KSrScSi2O7 (P21/c): calculated and measured properties

Volume: calculated: r²SCAN 13.11 Å³/atom | expt.: 13.09 Å³/atom (diffraction)